| Compound | Symmetry | experiment | Functional | Remark | Result |
|---|---|---|---|---|---|
| H₄PdRh | No. 123 | - | r²SCAN | - | net magnetic moment μ 0.0 μB/atom |
| Nd₂Sb | No. 139 | volume = 29.85 Å³/atom (298 K, diffraction) | r²SCAN+rVV10 | - | V/N 30 A^3/atom |
| AuCs₂Sb | No. 63 | - | r²SCAN+rVV10 with independent particles and r²SCAN+rVV10's gap, where absorption reaches 1 per μm | by direct transitions alone, 0.27 eV above the indirect gap | photon energy at α = 1 × 10⁴ cm⁻¹ 1.52 eV |
| GeNaNi | No. 129 | - | r²SCAN | - | mass density 4.66 g/cm³; decomposition energy ΔEd (compound minus competing phases) 11 meV atom⁻¹; E_coh 3.43 eV per atom; DOS at the Fermi level 0.34 per eV per atom |
| Be₂BrF₃ | No. 4 | - | an optimally tuned hybrid with spin-orbit coupling | - | computed energy band gap 9.2 eV |
| BaCu₂KSb₂ | No. 164 | - | r²SCAN | - | r2SCAN electron-phonon resistivity at 300 K in the lowest-resistivity direction 13.74 μΩ-cm; resistivity ratio of the least conductive to the most conductive direction at the r2SCAN level 1579.14; electrical resistivity due to phonon scattering at 77 K, calculated with Ziman's formula and the r2SCAN functional 3.68 μΩ-cm; r2SCAN relative temperature coefficient of the electron-phonon resistivity, d(ln ρ)/dT, at 300 K 0.354 % per K; Drude momentum relaxation time at T = 300 K calculated with r²SCAN 22.0 fs; unscreened plasma frequency ωp from the r²SCAN functional 3.28 eV |
| TiSnO4 | P2/c | - | PBEsol | - | high-frequency relative permittivity 5.88; lowest optical phonon frequency at Γ 137 cm^-1; max. Gamma-point phonon frequency (incl. LO/TO splitting) 767 cm^-1 |
| TlC4N3 | P-1 | - | r²SCAN | without LO-TO splitting | maximum zone-center phonon frequency (no LO-TO splitting) 2286 cm^-1 |
| cubic double perovskite BiCs₂F₆Na | - | - | HSE06 | without LO-TO splitting | maximum zone-center phonon frequency (no LO-TO splitting) 448 cm^-1 |
| Sr₃(BO₃)₂ (strontium orthoborate) | No. 167 | - | r²SCAN+rVV10 | - | electron effective mass 0.48 m_e |
| Hg₂K | No. 74 | - | r²SCAN | - | net magnetic moment μ 0.0 μB/atom |
| BaNNbO₂ | No. 26 | - | at 0 K, PBEsol | - | max. clamped EO coefficient rij 29.32 pm/V; maximum clamped electro-optic figure of merit n³r 551.1 pm/V; max. n³r^S/ε (ε parallel to the field) 19.16 pm/V |
| Zr3Sn | Pm-3m | - | PBEsol | - | net magnetic moment μ 0.0 μB/atom |
| Mg6SbAsN2 | P4/mmm | - | a calculation of effective masses (r²SCAN on HSE06's structure, without spin-orbit coupling) | - | absolute VBM offset between spin channels 0.00 eV; larger of the average electron and hole effective masses in r2SCAN 0.42 m_e |
| AlCuLi | No. 189 | - | PBEsol | - | isochoric thermal pressure coefficient γV at 300 K calculated with PBEsol 4.50 MPa/K |
| F₄H₂Sr | No. 123 | - | r²SCAN | - | mass density 3.10 g/cm³; decomposition energy ΔEd (compound minus competing phases) 22 meV atom⁻¹; E_coh 4.21 eV per atom |